Calculated properties

- HgZnS2 (R3m): r2SCANh calculated direct gap E_g^dir 1.37 eV, calculated electronic band gap E_g with SOC included 1.36 eV, density 6.08 g/cm3, energy relative to competing phases 49 meV atom⁻¹
- Li2TcCl6 (P-31m): HSE06 hybrid DFT calculated direct gap E_g^dir 2.81 eV
- LuTaN2 (R3m): r2SCAN meta-GGA calculated direct gap E_g^dir 0.64 eV
- fluorite cadmium(II) fluoride: HSE06 hybrid DFT calculated direct gap E_g^dir 5.80 eV [measured: smallest direct gap 8.7 eV]